Q: What does the study of adsorption in HSE06+D4 (starting from r2SCAN's structures) give for the (112) face of Al2Pt2Th in P4/nmm?
A: The ΔE_ads of O (HSE06-D4) is -2.54 eV.

Task: estimate the HSE06 with spin-orbit coupling result for ordered ZnTe0.25Se0.75 in P-43m.
Answer: calculated VBM–CBM gap 1.9 eV

Task: estimate the r2SCAN meta-GGA result for MnSr2As2 in Cmc21.
Answer: volume per atom 28 Å³/atom

Task: estimate the r2SCAN meta-GGA result for the (001) face of ZnCa11Sr4O16 in I4/mmm.
Answer: surface energy σ 0.6 J m⁻²

Task: estimate the r2SCAN+rVV10 result for the (110) surface of B2 LaMg in Pm-3m.
Answer: surface energy σ 0.9 J m⁻²

Task: estimate the the Bethe-Salpeter equation (on r2SCAN's bands) result for phenacite-type Ge3N4.
Answer: Bethe-Salpeter binding energy Eb of the first singlet exciton 0.175 eV, splitting between the lowest singlet and the first non-dark singlet 175 meV and exciton singlet–triplet splitting 19.3 meV

Task: estimate the an estimate of Ce³⁺'s light (PBEsol ΔSCF and a learned potential's force constants, scaled to measurement) result for GdNaO2 in I41/amd.
Answer: est. Ce(III) 5d-to-4f transition energy in emission 2.84 eV

Task: estimate the r2SCAN+rVV10 result for the (-111) surface of Sn15CH64 in P1.
Answer: surface energy σ 0.1 J m⁻²